First-principles data

TiBr2, atomically thin sheet by DFT-HSE06 => theoretical band gap 0.80 eV
ordered SnS0.75Se0.25 (Imm2) by rev-vdW-DF2 => theoretical band gap 0.28 eV; vs experimental value: SnS0.75Se0.25 (alloy, orthorhombic, Pnma): smallest direct gap = 1.2 eV (film, UV-Vis transmission)
tetragonal BaWO4 by DFT-r2SCAN => theoretical band gap 5.14 eV
TaWO4 (P-42_1m) by DFT-HSE06 => theoretical band gap 0.00 eV
MgZnO2 (P-4m2) by DFT (LDA) => theoretical band gap 1.77 eV; vs experimental value: Mg0.5Zn0.5O (alloy): band gap = 4.5 eV (film)
ordered W0.5Mo0.5O3, atomically thin sheet by DFT (LDA) => theoretical band gap 1.09 eV
Cs2AgSbCl6 double perovskite, +5.4% shear, axes [110] and [001] by TPSS => theoretical band gap 1.42 eV
rock-salt PbSe (Fm-3m) by GW (G₀W₀@PBE) => theoretical band gap 0.78 eV; vs experimental value: band gap = 0.28 eV (cubic, direct)